Calculated properties

Compound  Case  Functional  Remark  Highest optical phonon frequency at Γ [cm-1]  expt.
4H-SiC  at 5 GPa  GFN1-xTB (tight binding)  without LO-TO splitting  784  SiC (3C (zinc blende), F-43m) at ambient pressure: highest zone-centre phonon = 797.5 cm⁻¹ (292 K, FTIR reflectance)